Simulation summary

According to HSE06, MgHg$_2$ZnTe$_4$ in I$\bar{4}$2m, tetragonal has a volumetric mass density of 6.248 g/cm3, an average nearest-neighbour interatomic distance of 2.730 angstrom, a length of lattice vector a of 6.453 angstrom, a lattice parameter c of 12.78 angstrom and an average bond length from Te to its 4 closest atoms of 2.787 angstrom.
According to r2SCAN, BaLu2O4 in Cmcm has a volumetric mass density of 8.720 g/cm3, an average nearest-neighbour interatomic distance of 2.270 angstrom, a length of lattice vector a of 3.360 angstrom, a cell parameter along the b axis of 11.07 angstrom, a lattice parameter c of 11.29 angstrom and an average distance from the Lu site to its 6 nearest neighbors of 2.267 angstrom.
According to r2SCAN+D3(BJ), HfTi$_2$S$_6$ in R$\bar{3}$, rhombohedral has a volumetric mass density of 4.269 g/cm3, an average nearest-neighbour interatomic distance of 2.440 angstrom, a length of lattice vector a of 6.035 angstrom, a lattice parameter c of 17.26 angstrom and an average distance from the Ti site to its 6 nearest neighbors of 2.431 angstrom.
According to HSE06, ZnGaAlSO$_3$ in P1, triclinic has a volumetric mass density of 4.012 g/cm3, an average nearest-neighbour interatomic distance of 1.880 angstrom, a length of lattice vector a of 4.614 angstrom, a cell parameter along the b axis of 4.800 angstrom, a lattice parameter c of 5.342 angstrom and an average bond length from S to its 3 closest atoms of 2.287 angstrom.
At the r2SCAN level, L21 TaNi$_2$Ga shows a volumetric mass density of 11.77 g/cm3, an average nearest-neighbour interatomic distance of 2.564 angstrom, a length of lattice vector a of 5.922 angstrom and an average distance from the Ta site to its 8 nearest neighbors of 2.564 angstrom. Experimentally, it has a = 5.933 Å (diffraction).
At the r2SCAN level, Mg$_3$La$_3$Cu$_2$AuZn$_3$ in Imm2, orthorhombic shows a volumetric mass density of 6.481 g/cm3, an average nearest-neighbour interatomic distance of 3.012 angstrom, a length of lattice vector a of 4.951 angstrom, a cell parameter along the b axis of 14.90 angstrom, a lattice parameter c of 7.014 angstrom and an average bond length from Cu to its 8 closest atoms of 3.026 angstrom.
According to r2SCAN, Rb$_2$AgAsF$_6$ in Fm$\bar{3}$m, cubic has a volumetric mass density of 4.458 g/cm3, an average nearest-neighbour interatomic distance of 2.299 angstrom, a length of lattice vector a of 8.865 angstrom and an average distance from the Ag site to its 6 nearest neighbors of 2.386 angstrom.
According to r2SCAN, BaCa$_2$S$_3$ in P$\bar{3}$m1, trigonal has a volumetric mass density of 3.306 g/cm3, an average nearest-neighbour interatomic distance of 2.937 angstrom, a length of lattice vector a of 4.192 angstrom, a lattice parameter c of 10.36 angstrom and an average distance from the Ca site to its 6 nearest neighbors of 2.900 angstrom.
According to rVV10, Au4H4Se3S in Cm has a volumetric mass density of 7.101 g/cm3, an average nearest-neighbour interatomic distance of 1.783 angstrom, a length of lattice vector a of 12.53 angstrom, a cell parameter along the b axis of 7.215 angstrom, a lattice parameter c of 6.331 angstrom and a conventional-cell β of 119.9 degrees.
At the PBEsol level, In2Te in C2/m (-4.5% biaxial strain in the (001) plane) shows a volumetric mass density of 6.865 g/cm3, an average nearest-neighbour interatomic distance of 2.946 angstrom, a shortest center-to-vertex distance in the In coordination polyhedron of 2.931 angstrom, a distance from indium to the furthest atom in its first coordination sphere of 3.668 angstrom and a lattice strain perpendicular to the (001) planes of 7.411 %. Measurements on unstrained In2Te (phase not stated) find a density of 6.47 g/cm³.
At the r2SCAN level, CaCu2Se2 in P-3m1 shows a volumetric mass density of 5.534 g/cm3, an average nearest-neighbour interatomic distance of 2.573 angstrom, a length of lattice vector a of 4.077 angstrom, a lattice parameter c of 6.778 angstrom and an average distance from the Cu site to its 7 nearest neighbors of 2.659 angstrom.
At the HSE06 level, ZnIn$_3$PTe$_2$Se$_2$ in P1, triclinic shows a volumetric mass density of 5.265 g/cm3, an average nearest-neighbour interatomic distance of 2.548 angstrom, a length of lattice vector a of 5.954 angstrom, a cell parameter along the b axis of 7.265 angstrom, a lattice parameter c of 7.440 angstrom and an average bond length from Te to its 3 closest atoms of 2.788 angstrom.